Simulation summary

Mg5Zn2O7 (C2/m), neutral O vacancy (next to 3 Mg and 3 Zn), 56-atom cell; PBE0@PBE; calculated widest DOS gap near the Fermi level E_F: 4.072 eV; calculated HOMO-LUMO energy gap ΔE_HL: 4.072 eV
SnCuO2, Sb substituting for Cu in a sheet, 11.1% Sb; DFT-PBE (remark: doubtful); E_vac − E_F: 4.81 eV
ScGa₂AlN₄ (P3m1), Zn substitutional on Al, 1 in 4; DFT-PBEsol; calculated widest DOS gap near the Fermi level E_F: 2.241 eV; calculated HOMO-LUMO energy gap ΔE_HL: 0.000 eV
r-BN (R3m), sheet, 1 layer; rev-vdW-DF2; effective mass of electrons: 0.95 m₀
Cu (I4/mmm), neutral Cu vacancy, under -0.8% of biaxial strain in the (001) plane, 27-atom cell; DFT-PBEsol (remark: doubtful); density of states within about 0.4 eV of the Fermi energy: 0.307 states/eV per atom
InGa5Te6 (Cm); r2SCAN+rVV10; calculated band-gap energy: 0.57 eV
WO₃ (tungsten(VI) oxide) (Cmcm), vanadium substitutional on W, 1 in 8; DFT-PBEsol (remark: doubtful: the cells may differ in a second way, such as a distortion that only some of them made, so their differences needn't come from the stated change); calculated widest DOS gap near the Fermi level E_F: 1.371 eV; calculated HOMO-LUMO energy gap ΔE_HL: 0.000 eV; vs experiment: undoped WO3 (P21/c): band gap 2.7 eV
TaMoS₄ (P6̄m2), Br substitutional on S (next to 3 Ta), 1 in 16; PBE+D3(BJ); density of states within about 0.4 eV of the Fermi energy: 0.243 states/eV per atom
(112̄0) InAl₂NP₂ surface (P3m1), 3.7 Å film; PBEsol+D3(BJ); ionization energy: 5.78 eV
(001) Ta₃GeSi₅ surface (C2), 19.9 Å film; DFT-r2SCAN; density of states within about 0.2 eV of the Fermi energy: 0.500 states/eV per atom
AlIn₃As₄ (P4̄3m); DFT (LDA); ΔH_f: -0.27 eV per atom
(112̄0) trigonal LN surface, 5.1 Å film; HSE06@PBE; ionization energy: 7.79 eV
InNbO4 (P2/c), (001) surface, 10.4 Å film; PBE0@PBE; ionization energy: 8.39 eV
SrZn2Ag (P4/mmm); DFT-PBEsol; cell volume per atom: 20.7 Å3/atom
pyrite-type PdS2 (Pa-3); MACE-MPA-0 (machine-learned potential); cell volume per atom: 17.4 Å3/atom; vs experiment: PdS2 (Pbca): volume 18.99 Å³/atom (diffraction)
PdSe₂ (palladium diselenide) (Pa3̄); DFT (LDA); ΔH_f: -0.30 eV per atom
Sc₂In₃Al₃N₈ (Cmm2), neutral In-on-Sc antisite defect (site 1 of 2), 32-atom cell, from the pure elements; DFT-PBE; formation energy: 3.35 eV
(112̄0) LiAgCl₂ surface (R3m), 8.0 Å film; DFT (LDA); ionization energy: 6.77 eV
Co₂CrFe₃O₈ (R3̄m); rigid-ion Morse (force field) (remark: not the ground state); isotropic shear modulus μ (Hill approximation): 72.32 GPa; Young's modulus (Voigt–Reuss–Hill average): 191.2 GPa; highest phonon frequency at q = 0 for the cell used in the calculation: 831.9 cm⁻¹; enthalpy of mixing ΔH_mix from the Fd3̄m end members CoFe₂O₄ and CoCr₂O₄: 0.496 meV per atom; Voigt-Reuss-Hill Poisson ratio ν_VRH: 0.322; longitudinal wave speed c_L in a polycrystal: 7.190 km/s
Ag₃Sb (Pmm2), neutral Ag vacancy (site 3 of 3), 32-atom cell, Sb-rich; DFT-PBE; formation energy: 0.40 eV
TiSe, (100) film, about 10 Å thick; DFT-PBEsol; unit-cell parameter a: 3.409 Å; unit-cell edge length b: 6.175 Å; mean NN distance: 2.490 Å; geometric thickness (center to center of the outermost atoms): 9.820 Å
Al₆PAs₃Sb₂ (P1), Sn substitutional on As (site 3 of 3), 1 in 6; DFT (LDA) (remark: doubtful: it includes the strain energy of another functional's geometry); energy of substitution: 1.95 eV
(001) WCr₂Si₆ surface (C222), 6.4 Å film; DFT-PBE (remark: doubtful); E_vac − E_F: 4.37 eV
SiC (P63/mmc); DFT (LDA); cell volume per atom: 8.3 Å3/atom; vs experiment: SiC (24-layer polytype, R3m): volume 10.37 Å³/atom (diffraction)